First-principles data

When half-Heusler ZrIrAs (F-43m) is calculated with the RPA on the bulk modulus (on r²SCAN's orbitals), the bulk modulus by the RPA is 180.8 GPa.
When GaAl3N4 (Pm) is calculated with the RPA on the bulk modulus (on r²SCAN's orbitals), the bulk modulus by the RPA is 203 GPa.
In the lab, ZnGa2Te4 (alloy, I-42m) shows a bulk modulus of 39.8 GPa (295 K, diamond-anvil X-ray diffraction to 12.1 GPa). When defect chalcopyrite zinc gallium telluride is calculated with the RPA on the bulk modulus (on r²SCAN's orbitals), the bulk modulus by the RPA is 37.8 GPa.
Measurements on Bi2Al4O9 (Pbam) find a bulk modulus of 122 GPa (synchrotron powder XRD in diamond anvil cell). We ran the RPA on the bulk modulus (on r²SCAN's orbitals) on mullite-type Bi2Al4O9 and found that its bulk modulus by the RPA is 120.7 GPa.
When Sc4HfN4 (R-3m, no. 166) is calculated with the RPA on the bulk modulus (on r²SCAN's orbitals), the bulk modulus by the RPA is 171 GPa.
When Sc3TaH8 (I4/mmm, no. 139) is calculated with the RPA on the bulk modulus (on r²SCAN's orbitals), the bulk modulus by the RPA is 125.5 GPa.
We ran the RPA on the bulk modulus (on r²SCAN's orbitals) on Bi2Mg4O9 (P-3c1, no. 165) and found that its bulk modulus by the RPA is 138.7 GPa.
When SrInAl (Pnma, no. 62) is calculated with the RPA on the bulk modulus (on r²SCAN's orbitals), the bulk modulus by the RPA is 45.6 GPa.
When TaCu3 (Fm-3m, no. 225) is calculated with the RPA on the bulk modulus (on r²SCAN's orbitals), the bulk modulus by the RPA is 176 GPa.
We ran the RPA on the bulk modulus (on r²SCAN's orbitals) on Sr3Ga2O6 (I4/mmm, no. 139) and found that its bulk modulus by the RPA is 129 GPa.
We ran the RPA on the bulk modulus (on r²SCAN's orbitals) on MgCdSi2P4 (I-4, no. 82) and found that its bulk modulus by the RPA is 84 GPa.
When Zr3N (P6322, no. 182) is calculated with the RPA on the bulk modulus (on r²SCAN's orbitals), the bulk modulus by the RPA is 146 GPa.
We ran the RPA on the bulk modulus (on r²SCAN's orbitals) on Zn3Al2S6 (R3, no. 146) and found that its bulk modulus by the RPA is 53.2 GPa.
When ZrNiSi (Pnma, no. 62) is calculated with the RPA on the bulk modulus (on r²SCAN's orbitals), the bulk modulus by the RPA is 173 GPa.
When MgZn3S4 (P-43m, no. 215) is calculated with the RPA on the bulk modulus (on r²SCAN's orbitals), the bulk modulus by the RPA is 73.3 GPa.
When Sc2TeS (R3m, no. 160) is calculated with the RPA on the bulk modulus (on r²SCAN's orbitals), the bulk modulus by the RPA is 85.7 GPa.